First-principles data

Within DFT (PBE), an atomically thin sheet of Pt$_4$S$_5$Te$_2$Se (at the lattice parameters of Sn$_4$S$_5$Te$_2$Se) is found to have a mean nearest-neighbor separation of 2.482 Å, a thickness excluding van der Waals radii of 2.866 Å and a mean distance d$_{avg}$ of the 6 nearest atoms from the Pt site of 2.524 Å.
MgMnF4 [P4/mmm] was studied in DFT (PBE) (remark: doubtful), where its hole effective mass m$_h$* harmonically averaged over directions equals 5.332 m0.
Ga2Al2SbAs3 [Amm2] was studied in r²SCAN+D3(BJ), where its hole effective mass m$_h$* harmonically averaged over directions equals 0.181 m0.
Within MACE-MPA-0 (machine-learned potential), Al3P2As [P-3m1] (+1% biaxial strain in the (0001) plane) is found to have an elastic strain energy of 1.642 meV/atom and an average in-plane stress (tensile positive) of 1.548 GPa.
B2 TiCu [Pm-3m] (started as P4/mmm) was studied in DFT (PBEsol) (remark: doubtful), where its average DOS within approximately ±0.2 eV of the Fermi level equals 1.938 states/eV per atom.
An atomically thin sheet of CdSeMoO$_6$ was studied in DFT-LDA, where its VBM depth below vacuum equals 8.7 eV.
Within DFT (PBEsol), ZrO2 [P42/nmc] (+1.5% uniaxial strain along [110]) is found to have an atomic volume of 11 Å³/atom. As measured, unstrained ZrO2 (P42/nmc) has a volume of 11.16 Å³/atom (diffraction).
Within PBE+D3(BJ), PbGa4Te7 [P-3m1] (-1.5% biaxial strain in the (0001) plane) is found to have an out-of-plane strain ε$_⊥$ for the (0001) orientation of 1.915 %.
Within rVV10, GeSc2Te4 [R-3m] is found to have a calculated minimum direct band gap of 1.047 eV.
Sc$_5$InN$_6$ [P2/m] (-1% strain applied along the [010] axis) was studied in DFT (PBE), where its atomic volume equals 12 Å³/atom.
Within MACE-MPA-0 (machine-learned potential), KLaTa$_2$O$_6$ [P4/mmm] is found to have a compression modulus of 191 GPa.
Cs$_2$LiVO$_4$ [Cmc2$_1$] ((001)-plane biaxial strain: +2%) was studied in DFT (PBE), where its calculated minimum direct band gap equals 3.939 eV.
TaWCo$_4$ [F$\bar{4}$3m] was studied in EAM (force field), where its compression modulus equals 208 GPa.
NiV$_2$ [Fm$\bar{3}$m] was studied in MACE-MPA-0 (machine-learned potential), where its lowest Γ-point phonon frequency excluding acoustic modes (imaginary reported as negative) equals 172.9 cm⁻¹.
Within optB86b-vdW+U, CuGaO$_2$ [P4mm] is found to have an average DOS within approximately ±0.2 eV of the Fermi level of 0.292 states/eV per atom and a ⟨v$_F$⟩ of 5.808 10⁵ m/s.
β-HgS [F-43m] (on the lattice of CdS) was studied in PET-OMat-S+D3(BJ) (machine-learned potential), where its G$_{VRH}$ equals 15.12 GPa, its isotropic Young's modulus in the Voigt–Reuss–Hill (VRH) scheme equals 41.86 GPa, its C11 equals 70.86 GPa, its C12 equals 55.16 GPa, its C44 equals 23.40 GPa and its Poisson's ratio (Voigt–Reuss–Hill average) equals 0.385. In experiments on unstrained HgS (β, F-43m), the C11 is 81.3 GPa (300 K), the C12 is 62.2 GPa (300 K) and the C44 is 26.4 GPa (300 K).
Within PBE+D3(BJ), CdZnP$_2$S$_6$ [C2] ((001)-plane biaxial strain: -2%) is found to have a calculated E$_{gap}$ of 2.2 eV.
Within DFT (PBE), Zr$_2$Sn$_2$S$_7$Se [P3m1] (P = 1 GPa) is found to have a m$_e$* of 0.60 m0.
A sheet of In6Se5S (+2% uniaxial strain along a shortest lattice vector) was studied in r2SCAN meta-GGA, where its VBM depth below vacuum equals 6.2 eV.
Within DFT (PBEsol), Ga3Li [Pm-3m] (-2.4% biaxial strain in the (111) plane) is found to have an atomic volume of 15 Å³/atom.
Within PET-OMat-S+D3(BJ) (machine-learned potential), L-SbOF is found to have an atomic volume of 16 Å³/atom. In experiments on it, the volume is 16.62 Å³/atom (diffraction).
TaGe [F$\bar{4}$3m] was studied in DFT (PBE), where its atomic volume equals 25 Å³/atom.
Within PBE0@PBE, La$_2$YAl$_3$O$_9$ [P$\bar{3}$m1] is found to have a calculated minimum direct band gap of 6.001 eV.
ferberite (FeWO$_4$) (+1% strain applied along the [001] axis) was studied in DFT (PBEsol), where its longest W bond length in the first coordination shell equals 2.099 Å and its strain averaged over the two transverse directions equals -0.339 %.